{"formula": "CuAlSTe", "sg": "I212121", "xc": "GGA-PBEsol", "remark": "without LO-TO splitting", "highest optical phonon frequency at Γ [1/cm]": 384}
{"formula": "chalcopyrite CuInSe₂", "xc": "N12", "remark": "without LO-TO splitting", "highest optical phonon frequency at Γ [1/cm]": 205, "expt.": "highest zone-centre phonon 212 cm⁻¹ (unpolarised far-infrared reflectivity)"}